In the lab, V2O3 (R-3c) shows a volume of 9.91 Å³/atom (diffraction). rhombohedral V$_{2}$O$_{3}$ was studied in r2SCAN, where its volume equals 10.1 Å³/atom.
Within HISS, C2Cl4N3P in Cmcm (-1.5% biaxial strain in the (010) plane) is found to have a calculated electronic band gap of 5.46 eV.
In experiments on Fe2B (I4/mcm), the net moment is 1.27 μB/atom (at a low temperature, by magnetometry, on a single crystal). iron boride (Fe$_{2}$B) in No. 140 (+2.4% equibiaxial strain in (001)) was studied in TM, where its magnetization M equals 1.33 μB/atom.
Within PET-OMAD-S (machine-learned potential), In5Te6 in C2/m is found to have a lowest q = 0 optical phonon frequency ν$_{opt}$ (minus sign if imaginary) of 38.41 1/cm.
intermetallic ZrNb$_{2}$Mn in No. 123 (uniaxial strain ∥ [110]: +3%) was studied in vdW-DF2, where its volume equals 18.5 Å³/atom.
intermetallic YPtAu$_{4}$ in No. 216 was studied in SevenNet-l3i5 (machine-learned potential), where its polycrystalline longitudinal elastic wave velocity v$_{l}$ equals 3.379 km s⁻¹, its v$_{t}$ (polycrystal) equals 1.319 km s⁻¹ and its Debye temperature from elastic constants equals 164.8 K.
Hg4SSeTe2 in I-4 (+0.8% biaxial strain in the (100) plane) was studied in PBEsol+D3, where its calculated electronic band gap equals 0.00 eV.
Within PET-OMat-S (machine-learned potential), intermetallic Ru$_{2}$Co$_{2}$Ag in No. 107 is found to have a formation enthalpy of 0.31 eV/atom.
lanthanum niobium zirconium oxide (La$_{4}$NbZrO$_{10}$) in No. 38 was studied in PBEsol, where its formation enthalpy equals -3.30 eV/atom.
Within PBEsol, Rb2MnH4 in I4/mmm, tetragonal (in the Rb2MgH4 lattice) is found to have a magnetization M of 0.68 μB/atom.
C$_{20}$H$_{20}$F$_{6}$O$_{4}$PS$_{12}$ in No. 2 was studied in rVV10, where its lowest q = 0 optical phonon frequency ν$_{opt}$ (minus sign if imaginary) equals 36.01 1/cm.
Ba$_{3}$SSe$_{2}$ in No. 164 (+1% equibiaxial strain in (11$\bar{2}$0)) was studied in LDA, where its energy relative to the unstrained structure equals 1.532 meV/atom and its average in-plane stress (tensile positive) equals 0.826 GPa.
intermetallic Nb$_{2}$Mg in No. 139 was studied in optB88-vdW, where its calculated electronic band gap equals 0.00 eV.
Nb2Mn3Pd in P63/mmc was studied in r2SCAN, where its volume equals 13.6 Å³/atom.
Within v2-sregTM, titanium ruthenium nickel silicide (Ti$_{2}$RuNi$_{2}$Si$_{5}$) in No. 99 is found to have an electronic DOS in a window of about ±0.4 eV centered on the Fermi energy of 0.423 states/eV per atom.
Within r²SCAN+rVV10, CoNi$_{3}$GeSi$_{3}$ in No. 146 (-1.5% equibiaxial strain in (0001)) is found to have a volume of 11.0 Å³/atom.
Within r2SCAN, Ba$_{2}$CoZnO$_{2}$S$_{2}$ in No. 156 (+2.4% equibiaxial strain in (0001)) is found to have an out-of-plane strain ε$_{⊥}$ for the (0001) orientation of -2.165 %.
Within PBEsol, V5Te8 in C2/m is found to have a volume of 23.3 Å³/atom.
Measurements on unstrained YCuO2 (phase not stated) find an optical gap of 3.5 eV. hexagonal delafossite YCuO$_{2}$ (+1.2% equibiaxial strain in (10$\bar{1}$0)) was studied in DD-RSH-CAM, where its calculated electronic band gap equals 4.90 eV.
Within PET-OMAD-S+D3(BJ) (machine-learned potential), GeH3Cl in Cmc21 (at 4 GPa) is found to have a lowest q = 0 optical phonon frequency ν$_{opt}$ (minus sign if imaginary) of 84.76 1/cm.
GdLa$_{2}$O$_{4}$Cl in No. 123 was studied in HSE12s, where its average electron effective mass equals 0.60 m_e.
Within AM05, LaCoNb2O7Br in P4/mmm (-1.5% biaxial strain in the (001) plane) is found to have a calculated electronic band gap of 0.00 eV.
NaBrF$_{6}$ in No. 166 was studied in PET-MAD-S 1.6 (machine-learned potential), where its volume equals 15.0 Å³/atom.
Pb$_{3}$S$_{2}$Te in No. 71 was studied in B3PW91, where its calculated minimum direct energy gap equals 1.098 eV.
BaSe2Mo2O11 in Cmc21 (+1.5% biaxial strain in the (010) plane) was studied in PBEsol, where its calculated minimum direct energy gap equals 2.458 eV.
C$_{28}$H$_{30}$O$_{2}$S$_{2}$ in No. 2 (P = 1.5 GPa) was studied in rVV10 (remark: doubtful: the cell isn't fully relaxed; without LO-TO splitting), where its maximum zone-center phonon frequency (no LO-TO splitting) equals 3130 1/cm.
Within r2SCAN, lithium zinc germanide (LiZnGe) in No. 194 is found to have a theoretical density of 5.001 g/cm^3, a mean nearest-neighbour distance of 2.607 angstrom, a length of lattice vector a of 4.265 angstrom, a c-axis lattice parameter of 6.111 angstrom and a mean bond length between the Li site and its 12 nearest neighbours of 2.898 angstrom.
Fe$_{6}$C$_{3}$N$_{2}$ in No. 166 (P = 4 GPa) was studied in MGGAC, where its electronic DOS in a window of about ±0.4 eV centered on the Fermi energy equals 0.757 states/eV per atom.
Within PET-OMat-S (machine-learned potential), iron cobalt boride (Fe$_{5}$Co$_{3}$B$_{8}$) in No. 8 is found to have a volume of 7.9 Å³/atom.
Within LDA, uranium nickel germanide (UNi$_{2}$Ge$_{2}$) in No. 139 is found to have an electronic DOS in a window of about ±0.4 eV centered on the Fermi energy of 1.719 states/eV per atom and a max. atomic spin moment m$_{s}$ of 1.702 Bohr magnetons.
VSTe in No. 24 (in the SnSTe lattice) was studied in HSE06, where its magnetization M equals 0.33 μB/atom.
Within PBEsol+SOC, intermetallic LiYNiSn in No. 216 is found to have an average electron effective mass of 0.80 m_e.